Simulation summary

Formula; Symmetry; System; Functional; Remark; Result; experimental value
PbSi; F4̄3m; -; PBE; -; "Voigt–Reuss–Hill shear modulus 25.17 GPa; VRH-averaged elastic modulus E 62.58 GPa; second-order elastic constant C11 63.56 GPa; second-order elastic constant C12 29.16 GPa; second-order elastic constant C44 32.48 GPa"; -
cesium hexafluoroniobate(V) (CsNbF₆); R3̄; -1.5% axial strain in the [0001] direction; optB88-vdW; -; calculated minimum vertical band gap 5.414 eV; -
Sr₂CaO₃; P3̄m1; (0001) biaxial strain, ε = +2.4%; PBE; -; calculated bandgap 3.28 eV; -
Nb₃W₃Zn₄; Amm2; -; PET-OMAD-S (machine-learned potential); -; atomic volume 15.1 Å3/atom; -
tin(IV) oxide (SnO₂); P6₃mc; +4.5% (0001) biaxial strain, out-of-plane dimension fixed; GW (G₀W₀@PBE); -; calculated minimum vertical band gap 1.776 eV; unstrained SnO2 (P42/mnm): band gap = 3.64 eV
W2S3Se; P-6m2; P-6m2 order with 20% unlike pairs; PBE+D3(BJ); -; ΔE relative to the P3m1 configuration 0.963 meV per atom; -
LaHg2; P6/mmm; -3% biaxial strain in the (0001) plane, other dimensions held; r2SCAN; doubtful: differences from other cells or methods may come from unequal k-meshes, smearings or other settings; lowest q = 0 optical phonon frequency ν_opt (minus sign if imaginary) 48.01 cm^-1; -
Co4HfTaSi4; Cmmm; -; RPBE; -; mean density of states in a window of roughly ±0.2 eV centred on EF 0.507 states/eV per atom; -
ZrTiVN3; P3m1; -; optB88-vdW; -; mean density of states in a window of roughly ±0.4 eV centred on EF 0.569 states/eV per atom; -
cubic Laves phase Au₂Pb; -; +3.6% (110) biaxial strain, out-of-plane dimension fixed; r2SCAN; without LO-TO splitting; highest phonon wavenumber at q = 0 (without LO–TO splitting) 144 cm^-1; -
LiTiRh₂; Fm3̄m; -; PBEsol; -; ΔHf -0.61 eV atom⁻¹; -
2H-aluminium nitride; -; -; HSE06@PBE; -; calculated bandgap 5.54 eV; band gap = 6.2 eV (wurtzite, 300 K, direct)
ordered Ge₀.₆₂₅Si₀.₃₇₅; P3m1; -; PBE; -; atomic volume 22.5 Å3/atom; -
rutile vanadium(IV) oxide; P4₂/mnm; -; PBE; -; lowest q = 0 optical phonon frequency ν_opt (minus sign if imaginary) -253.2 cm^-1; -
TaNiSi; F4̄3m; at the lattice parameters of VNiSi; r2SCAN; -; magnetic moment 0.00 Bohr magnetons per atom; -
Ca₂MgH₄P₂O₁₀; P1̄; (001) biaxial strain, ε = -1%; vdW-DF-C09; -; hole conductivity effective mass (directional harmonic mean) 2.886 mₑ; -
zinc-blende gallium monoarsenide; -; -; PBE; -; bulk modulus B 62 GPa; bulk modulus = 75.5 GPa (zincblende, 300 K)
HfSSe; -; 2D slab; HSE06; doubtful; electron affinity 4.74 eV; -
Ag5CuSn2; Pm; -; PET-OMat-S (machine-learned potential); -; lowest q = 0 optical phonon frequency ν_opt (minus sign if imaginary) 51.77 cm^-1; -
PdPtTe2; Pmmm; -1.5% uniaxial strain along [001]; PBEsol; -; "mean density of states in a window of roughly ±0.2 eV centred on EF 0.155 states/eV per atom; average electron speed at the Fermi level 5.973 10⁵ m/s; elastic strain energy 1.035 meV per atom"; -
Ta₂NbC₃; Immm; -; PET-OMAD-S (machine-learned potential); -; atomic volume 11.0 Å3/atom; -
Ta2MoVC4; C2/m; -; MACE-MPA-0 (machine-learned potential); -; lowest q = 0 optical phonon frequency ν_opt (minus sign if imaginary) 62.80 cm^-1; -
Cd₄GeSiO₈; P3m1; -; PBEsol; -; "hole conductivity effective mass (directional harmonic mean) 1.385 mₑ; Voigt–Reuss–Hill shear modulus 27.65 GPa; VRH-averaged elastic modulus E 76.41 GPa; second-order elastic constant C11 119.0 GPa; second-order elastic constant C12 90.02 GPa"; -
BaZrPCl; R3m; -; PBE; -; "mean density of states in a window of roughly ±0.2 eV centred on EF 0.423 states/eV per atom; average electron speed at the Fermi level 2.896 10⁵ m/s"; -
wurtzite BAs; P63mc; -; HSE06+D3(BJ); -; calculated minimum vertical band gap 2.906 eV; BAs (zinc blende, F-43m): smallest direct gap = 4.12 eV (300 K, spectroscopic ellipsometry)
Fe₃NiN; Pm3̄m; -; LDA; -; magnetic moment 1.08 Bohr magnetons per atom; saturation moment per atom = 1.43 μB (powder)
MoVS₂Se₂; P6̄m2; -; SCAN; -; magnetic moment 0.17 Bohr magnetons per atom; -
TiNbRu₂; P4/mmm; -; r2SCAN; -; "mean density of states in a window of roughly ±0.2 eV centred on EF 0.695 states/eV per atom; average electron speed at the Fermi level 3.676 10⁵ m/s"; -
ordered Mg₀.₇₅Zn₀.₂₅O; Cmmm; -; GW (G₀W₀@PBE); -; calculated bandgap 5.63 eV; -
CoPt₂NiSi₄; Pm; -; vdW-DF-C09; -; mean density of states in a window of roughly ±0.2 eV centred on EF 0.259 states/eV per atom; -
fcc gold; -; -; PBE; -; atomic volume 17.9 Å3/atom; volume = 16.88 Å³/atom (293 K, diffraction)
Ni2OSe; R-3m; -; PW91; -; "mean density of states in a window of roughly ±0.2 eV centred on EF 0.740 states/eV per atom; average electron speed at the Fermi level 3.180 10⁵ m/s"; -